DFT results

RhCaSi (#129), (100) slab, 14.3 Å thick layer | r²SCAN | WF: 3.5 eV
cubic Laves phase Cr$_{2}$Hf | HSE06 | average DOS within approximately ±0.4 eV of the Fermi level: 0.460 states/eV per atom
body-centered cubic Ag | SCAN | V/N: 17 Å3/atom; vs lab value: Ag (Fm-3m): volume = 17.06 Å³/atom (diffraction)
Sc2SbTe (R-3m), (11-20) surface, 8.2 Å film | GGA-PBEsol | WF: 3.8 eV
K$_{2}$RbFrBr$_{4}$ (#10) | PET-MAD-S 1.6 (machine-learned potential) | Debye temperature Θ$_{D}$ from the average sound velocity: 134.8 K
CoLi$_{2}$GeS$_{4}$ (#7), neutral antisite Li on the Ge sublattice, 32-site supercell, all Δμ = 0 relative to the elemental phases | r2SCAN+rVV10 | formation energy: 2.0 eV
BiHfSr$_{2}$O$_{6}$ (#14) | r2SCAN+rVV10 | E$_{form}$: -2.8 eV/atom
Cr2CoB2 (P4/mbm), (101) surface, 7.8 Å film | HISS (remark: doubtful: it includes the strain energy of another functional's geometry) | surface energy per unit area: 2.9 J/m²
Fe4PtPd2Ni3 (P4mm) | HSE06 | average DOS within approximately ±0.4 eV of the Fermi level: 0.428 states/eV per atom | degree of spin polarisation around E$_{F}$: -46.64 % | maximum local spin moment: 3.472 Bohr magnetons
InGa3Se4 (P2/m), sheet, 1 layer | r2SCAN-L (remark: doubtful) | EA: 3.9 eV
CrP$_{2}$ (#12), (100) slab, 10.6 Å thick layer | HSE03 | computed band gap E$_{g}$: 0.0 eV
Sc2ZrGa2, (101) film, about 12 Å thick (on the ordered crystal's own axes), with In for the outermost Ga | HSE06 | average DOS within approximately ±0.2 eV of the Fermi level: 0.676 states/eV per atom